Simulation summary

Within PET-OMAD-S (machine-learned potential), ZrW3Si4 [#25] (remark: doubtful: it relaxed to a cell whose proportions differ from the given one's by over 8%) is found to have an average volume per atom of 16 Å3/atom. Within PBE, 4H-Ge [P63/mmc] is found to have an average volume per atom of 24 Å3/atom. As measured, Ge (Fd-3m) has a volume of 22.63 Å³/atom (298 K, diffraction). Within revPBE+D3(BJ), tin dioxide (SnO2) [#122] (remark: doubtful: it relaxed to a cell whose proportions differ from the given one's by over 8%) is found to have an average volume per atom of 21 Å3/atom. Experimentally, SnO2 (P42/mnm) has a volume of 11.92 Å³/atom (diffraction). Ru4GeSi3 [#146] was studied in r2SCAN, where its average volume per atom equals 13 Å3/atom. Sn7C [#215] (-4.5% biaxial strain parallel to (001)) was studied in r2SCAN, where its average volume per atom equals 29 Å3/atom. Within PET-OMat-S (machine-learned potential), ZrWC2 [R-3m] is found to have an average volume per atom of 12 Å3/atom. Ti7NiSi8 [#8] (-0.8% biaxial strain parallel to (100)) was studied in MACE-MPA-0 (machine-learned potential), where its average volume per atom equals 14 Å3/atom. wurtzite mercury telluride was studied in PET-MAD-S 1.6 (machine-learned potential), where its average volume per atom equals 36 Å3/atom. As measured, HgTe (F-43m) has a volume of 33.85 Å³/atom (diffraction). Within PBEsol, AuZn3 [#187] is found to have an average volume per atom of 15 Å3/atom. Measurements on AuZn3 (Pm-3n) find a volume of 15.43 Å³/atom (diffraction). Within SevenNet-0 (machine-learned potential), AgIn2Sn2 [#107] (-2.25% biaxial strain parallel to (001)) is found to have an average volume per atom of 26 Å3/atom. Within PET-OMat-S (machine-learned potential), InGa3N4 [#156] (-1% uniaxial deformation along [0001]) is found to have an average volume per atom of 13 Å3/atom. Within PBE, TaNbMoSi6 [P2221] (P2221 order with 0% unlike pairs) is found to have an average volume per atom of 14 Å3/atom. WMo2 [#12] (-2% biaxial strain parallel to (001)) was studied in PET-OMAD-S (machine-learned potential), where its average volume per atom equals 15 Å3/atom. GaAlP2 [#115] (+2% biaxial strain parallel to (001)) was studied in revPBE, where its average volume per atom equals 22 Å3/atom. PbZnSSe [#25] was studied in PBE, where its average volume per atom equals 29 Å3/atom. Within r2SCAN, InBiSe2 [#166] is found to have an average volume per atom of 29 Å3/atom. Within PET-OMat-S (machine-learned potential), wurtzite mercury sulfide is found to have an average volume per atom of 27 Å3/atom. Experimentally, HgS (F-43m) has a volume of 25.05 Å³/atom (diffraction). Within r2SCAN, HfNbC2 [#123] is found to have an average volume per atom of 12 Å3/atom. Within r2SCAN, RbSn2P3O12 [R-3] (+1.6% uniaxial strain along [0001]) is found to have an average volume per atom of 13 Å3/atom. Measurements on unstrained RbSn2P3O12 (R-3) find a volume of 13.39 Å³/atom (293 K, diffraction). HZO (HfZrO4) [#115] (-3% biaxial strain parallel to (001)) was studied in PBEsol, where its average volume per atom equals 10 Å3/atom. Within PET-MAD-S 1.6 (machine-learned potential), Co3NiSi8 [Cmmm] (at 8 GPa) is found to have an average volume per atom of 12 Å3/atom. Within PBE, ZrTiNiSi3 [#38] is found to have an average volume per atom of 15 Å3/atom. Fe2Se3O9 [#176] (+3% uniaxial deformation along [0001]) was studied in CHGNet 0.3.0 (machine-learned potential) (remark: not the ground state), where its average volume per atom equals 16 Å3/atom. Experiment gives unstrained Fe2Se3O9 (P63/m) a volume of 14.04 Å³/atom (293 K, diffraction). GeBi4Te7 [#164] (+3.6% uniaxial deformation along [11-20]) was studied in GFN1-xTB (tight binding), where its average volume per atom equals 29 Å3/atom. GaAl3PSbAs2 [#38] was studied in GFN1-xTB (tight binding), where its average volume per atom equals 23 Å3/atom. Within PBEsol, PbAl2S4 [Cccm] (+2% biaxial strain in the (001) plane) is found to have an average volume per atom of 23 Å3/atom. Sr3Zr2O7 [#139] was studied in SevenNet-l3i5 (machine-learned potential), where its average volume per atom equals 15 Å3/atom. Within PBE+SOC, NbRu [R-3m] is found to have an average volume per atom of 16 Å3/atom. Experimentally, NbRu (P4/mmm) has a volume of 15.21 Å³/atom (diffraction). Within PET-OMAD-S (machine-learned potential), V3Nb3CN5 [#8] is found to have an average volume per atom of 10 Å3/atom. Within PBEsol, NbMoCN [#5] (-1% biaxial strain parallel to (001)) is found to have an average volume per atom of 10 Å3/atom. Within PW91, Ni4GeSi3 [Pm] (-1% uniaxial strain along [010]) is found to have an average volume per atom of 13 Å3/atom. wurtzite beryllium selenide was studied in GFN1-xTB (tight binding), where its average volume per atom equals 17 Å3/atom.